DFT results

Within GGA-PBE, tetragonal Ba122 (space group I4/mmm, #139) (-2.25% isotropic strain within the (110) plane) (remark: doubtful) is found to have a strain perpendicular to the (110) plane of 1.417 %.
Within GGA-PBE, trigonal PtWS₂Te₂ (space group P3m1, #156) (remark: doubtful: it includes the strain energy of another functional's geometry) is found to have an E_f of -0.25 eV/atom.
Rb2GeSe3 (space group C2/m) (-2.4% uniaxial strain along [001]) was studied in CHGNet 0.3.0 (machine-learned potential), where its elastic strain energy equals 0.491 meV per atom and its longitudinal stress in uniaxial tension (+) or compression (−) equals -0.190 GPa.
Within GGA-PBE, monoclinic ordered K₃Ta₀.₅Nb₀.₅O₈ (space group C2, #5) (-3% isotropic strain within the (001) plane) is found to have a calculated band-gap energy of 2.93 eV.
Within GGA-PBE, orthorhombic Na₂PtO₂ (space group Immm, #71) (+1.5% uniaxial deformation along [001]) is found to have an elastic strain energy of 0.828 meV per atom and a longitudinal stress in uniaxial tension (+) or compression (−) of 1.390 GPa.
orthorhombic zirconium dioxide (ZrO₂) (space group Pca2₁, #29) (-1% isotropic strain within the (001) plane) was studied in GGA-PBEsol, where its harmonic mean of the directional hole effective masses equals 2.041 mₑ, its elastic strain energy equals 3.185 meV per atom and its mean biaxial stress (tension positive) equals -4.617 GPa.
Within GGA-PBEsol, monoclinic nickel tungstate (NiWO₄) (space group P2/c, #13) (FM) is found to have a calculated band-gap energy of 0.31 eV. Measurements on NiWO4 (P2/c) find an optical gap of 3.0 eV (from a Tauc plot that assumes an indirect gap, at room temperature, by optical absorption, on a platelet of compacted powder).
An isolated sheet of W₂MoS₄Se₂ (biaxially strained in plane by +3%) was studied in Stillinger-Weber (force field), where its elastic strain energy equals 22.29 meV per atom and its average in-plane stress (tensile positive) equals 3.782 N/m.
orthorhombic ordered Zr₀.₅Ti₀.₅O₂ (space group Cmmm, #65) was studied in PBEsol+U, where its calculated min. direct gap equals 2.585 eV. Experiment gives Zr0.5Ti0.5O2 (alloy, Pbcn) a band gap of 3.65 eV (diffuse reflectance at room temperature).
monoclinic SrAg₄CdO₄ (space group C2, #5) was studied in MACE-MPA-0 (machine-learned potential) (remark: without LO-TO splitting), where its ω_max(Γ) equals 481 cm-1.
rhombohedral ordered HgSe₀.₅Te₀.₅ (space group R3̄m, #166) (under 0.5 GPa) was studied in GGA-PBE, where its density of states within about 0.2 eV of the Fermi energy equals 0.596 states/eV per atom and its mean Fermi velocity ⟨vF⟩ equals 6.164 10⁵ m/s.
trigonal SrCdZnAs₂ (space group P3m1, #156) (+3% isotropic strain within the (0001) plane) was studied in GGA-PBEsol, where its elastic strain energy equals 13.72 meV per atom and its mean biaxial stress (tension positive) equals 2.932 GPa.
antiperovskite La₃InN (space group Pm3̄m, #221) was studied in GGA-PBE, where its mean atomic volume equals 27.1 Å3/atom. In experiments on it, the volume is 26.96 Å³/atom (diffraction).
Within HSE, an isolated sheet of PtMoSeTe₃ is found to have a calculated band-gap energy of 0.00 eV.
orthorhombic Ga₃P₂As (space group Imm2, #44) was studied in GGA-PBEsol, where its Voigt–Reuss–Hill shear modulus equals 49.80 GPa, its Young's modulus E in the Hill approximation equals 123.5 GPa, its Poisson's ratio (Hill) equals 0.240, its hardness (Vickers, empirical estimate) equals 7.520 GPa and its longitudinal wave velocity of the polycrystalline aggregate equals 5.640 km s⁻¹.
Within GGA-PBEsol, orthorhombic RuPtO₄ (space group Cmmm, #65) (+0.5% uniaxial deformation along [010]) is found to have a cell length a of 6.363 angstrom, a lattice parameter b of 6.398 angstrom, a cell parameter along the c axis of 3.129 angstrom, a calculated density of 9.390 g cm⁻³, an average nearest-neighbor distance of 1.955 angstrom and a shortest center-to-vertex distance in the Pt coordination polyhedron of 1.993 angstrom.